First-principles data

| formula | symmetry | system | method | remark | result | measured |
|---|---|---|---|---|---|---|
| rhombohedral NaRhF6 | R-3 | -2.4% biaxial strain in the (0001) plane, other dimensions held | GGA-PBEsol | - | wavenumber of the lowest-lying optical phonon at the Brillouin zone centre (negative if imaginary) 70.71 cm-1 | - |
| HfZrIn | P4/nmm | -1.2% biaxial strain in the (110) plane | r²SCAN | - | average DOS within approximately ±0.2 eV of the Fermi level 0.809 states/eV per atom; E(ε) − E(0) 4.650 meV/atom; mean biaxial stress (tension positive) -2.772 GPa | - |
| LuRu2B2 | I4/mmm | - | SevenNet-l3i5 (machine-learned potential) | - | formation enthalpy -0.54 eV per atom | - |
| CaAl2Si2-type BaCd2As2 | P-3m1 | at 1 GPa | HSE | - | calculated band gap 1.02 eV | BaCd2As2 (CaAl2Si2-type trigonal, P-3m1) at ambient pressure: band gap = 0.4 eV (ceramic, four-probe electrical resistivity versus temperature) |
| tetragonal MgCdSe2 | P-4m2 | on the lattice of MgCdS2 | HSE | - | calculated band gap 2.81 eV | - |
| orthorhombic In5NP3As | Imm2 | -2% uniaxial strain along [100] | HISS+SOC | - | mean atomic volume 23.0 Å³ per atom | - |
| tetragonal FePt3 | P4/mmm | - | r²SCAN-L | - | total magnetic moment per atom 0.00 μB/atom | Fe0.25Pt0.75 (alloy, Fm-3m): saturation moment per atom = 0.94 μB (4.2 K, magnetization) |
| trigonal Ga2AlN2P | P3m1 | - | HSE | - | average DOS within approximately ±0.2 eV of the Fermi level 0.043 states/eV per atom | - |
| SrAg2S2 | P-3m1 | - | SevenNet-0 (machine-learned potential) | - | wavenumber of the lowest-lying optical phonon at the Brillouin zone centre (negative if imaginary) 62.55 cm-1 | - |
| monoclinic Si2SnGe | Cc | -1% uniaxial strain along [001] | GFN1-xTB (tight binding) | - | wavenumber of the lowest-lying optical phonon at the Brillouin zone centre (negative if imaginary) 40.91 cm-1 | - |
| tetragonal InGa2Ge | P4/mmm | - | GGA-PBEsol | without LO-TO splitting | highest phonon wavenumber at q = 0 (without LO–TO splitting) 144 cm-1 | - |
| trigonal SrBeSbH | P3m1 | +3% uniaxial strain along [0001] | DD-PBE0 | - | calculated direct band gap 2.743 eV | - |
| rhombohedral RuPt4 | R-3m | - | GGA-PBEsol | - | elastic stiffness c33 459.8 GPa; elastic stiffness c44 79.78 GPa; Poisson's ratio (Hill) 0.352; aggregate compressional wave velocity VP 4.639 km s⁻¹; shear sound speed (polycrystalline) 2.218 km s⁻¹; Debye temperature ΘD from the average sound velocity 303.3 K | - |
| cubic Nb2MoAu | Fm-3m | - | r²SCAN | doubtful: the average over energy may be far from the value at the Fermi level itself, and can even change the other way | average DOS within approximately ±0.2 eV of the Fermi level 0.906 states/eV per atom | - |
| tetragonal Cu2NiPt | P4/mmm | on the lattice of Cu2NiCo | HSE | doubtful | wavenumber of the lowest-lying optical phonon at the Brillouin zone centre (negative if imaginary) 104.6 cm-1 | - |
| Sr2OsGa | R3m | - | HSE | doubtful | average electron speed at the Fermi level 4.168 10⁵ m/s | - |